First-principles data

We ran r2SCAN on V3Cr3Ge2 in R32 (-1.6% biaxial strain in the (0001) plane) and found that its lattice constant a is 6.441 Å, its lattice constant c is 8.134 Å, its density is 7.741 g/cm³, its mean distance to the nearest neighbour is 2.365 Å, its shortest distance from Cr to its first shell of neighbours is 2.301 Å and its longest distance from Cr to its first shell of neighbours is 2.872 Å.
When TaW4Mo4 in I4/mmm is calculated with optB88-vdW (remark: doubtful: it includes the strain energy of another functional's geometry), the energy of formation is -0.07 eV per atom.
We ran PBEsol on Lu3AlTe6 in R-3 and found that its energy of formation is -1.02 eV per atom.
We ran MACE-MPA-0 (machine-learned potential) on Sc2Ir3In2 in R3m and found that its shear modulus (Hill average) is 52.27 GPa, its Young's modulus (Hill average) is 137.8 GPa, its elastic constant C11 is 207.2 GPa, its elastic constant C12 is 103.8 GPa, its elastic constant C13 is 85.98 GPa and its elastic constant C33 is 178.9 GPa.
When CoPd2Ni9 in I4/mmm (I4/mmm order with 67% unlike pairs) is calculated with PBEsol, the density of states within about 0.4 eV of the Fermi level is 1.438 states/eV per atom, the spin polarisation near the Fermi level is -64.63 %, the largest spin moment on one atom is 1.820 μB and the energy relative to the P4/mmm order is 9.382 meV/atom.
When carbon diselenide in P42/mnm (+2.25% shear strain between [110] and [001]) is calculated with HSE06+D3 (remark: doubtful), the hole mass (harmonic mean over directions) is 0.940 m_e.
When MnRh2Cd4 in P4/mmm is calculated with HSE06, the density of states within about 0.4 eV of the Fermi level is 0.362 states/eV per atom and the largest spin moment on one atom is 4.554 μB.
When UAs2O6 in P-3m1 is calculated with PBEsol, the lowest optical phonon at the zone centre (negative if imaginary) is -186.2 cm⁻¹, the mean electronic relative permittivity is 9.370 and the long-wavelength refractive index (mean over directions) is 3.061.
We ran PBEsol on In3GaSn4 in Cmmm and found that its energy of formation is 0.01 eV per atom.
When KNaTa2O6 in Amm2 is calculated with vdW-DF-C09 (remark: doubtful), the mean electron mass is 0.39 electron masses.
When Ga5AlN2As4 in Cm (-1.5% uniaxial strain along [001]) is calculated with r2SCAN, the longest distance from As to its first shell of neighbours is 2.496 Å and the mean transverse strain is 0.396 %.
When Mg6Pd2AlGa in Pmm2 (-1% uniaxial strain along [010]) is calculated with HSE06 (remark: doubtful), the energy relative to the unstrained cell is 0.653 meV/atom.
We ran GW (G₀W₀@r²SCAN) on Ca5O4Se in C2/m and found that its calculated band gap is 3.57 eV.
We ran PBEsol on Ga2ZrO5 in Cmcm and found that its calculated smallest direct gap is 3.571 eV.
When Hf2ZrCrN4 in Pmmm is calculated with PET-OMat-S (machine-learned potential), the energy of formation is -1.44 eV per atom.
We ran PET-MAD-S 1.6 (machine-learned potential) on Ta3In2Se6 in R32 and found that its lowest optical phonon at the zone centre (negative if imaginary) is 21.13 cm⁻¹.
We ran GAM on Sc5Bi4Te in Immm and found that its energy of formation is -0.23 eV per atom.
When chromium diarsenide in P63/mmc is calculated with PET-OMat-S (machine-learned potential), the energy of formation is -0.01 eV per atom.
We ran r2SCAN on KAsSeTe in R3m (remark: doubtful) and found that its hole mass (harmonic mean over directions) is 1.142 m_e.
When BaRh2Sn in P63/mmc is calculated with PBEsol, the volume is 24.6 Å³ per atom.
When HfNb3Mo3Al in R3 is calculated with LDA (remark: doubtful: the average over energy may be far from the value at the Fermi level itself, and can even change the other way), the density of states within about 0.2 eV of the Fermi level is 0.687 states/eV per atom.
We ran MACE-MPA-0 (machine-learned potential) on silver lanthanum tungstate in I-4 (+1.5% uniaxial strain along [110], other dimensions held) and found that its energy relative to the unstrained cell is 1.021 meV/atom and its uniaxial stress, positive in tension is 1.472 GPa.
When Ti6ZnSn in P4/mmm (-3% uniaxial strain along [001], other dimensions held) is calculated with LDA, the calculated band gap is 0.00 eV.
We ran r²SCAN-L on hcp copper in P63/mmc and found that its volume is 11.8 Å³ per atom. In the lab, Cu (Fm-3m) shows a volume of 11.49 Å³/atom (180 K, diffraction).